With HSE06, we obtain for Nb₁₅Cu₂Ba₁₀Rb₃O₅₀ [P2/m] a calculated band gap of 1.55 eV. With HSE06, we obtain for Bi₁₆O₂₅ [P1] a calculated band gap of 2.29 eV. Calculations on GaPtMgLi [P6₃mc] with r2SCAN+rVV10 yield a calculated band gap of 0.00 eV. With r2SCAN, we obtain for Zr₄CsSi₄Te₄ [Cmmm] a calculated band gap of 0.00 eV. Calculations on Ta₂ZrC₃ [P6₃/mmc] with r2SCAN yield a calculated band gap of 0.00 eV. Calculations on V₂BeO₆ [C2] with HSE06 yield a calculated band gap of 4.00 eV. Measurements on InTe (I4/mcm) find a band gap of 0.22 eV (polycrystal, optical absorption). With r2SCAN, we obtain for indium monotelluride [C2/m] a calculated band gap of 1.22 eV. Calculations on Cu2Ta4O11 [C2/c] with HSE06 yield a calculated band gap of 2.52 eV.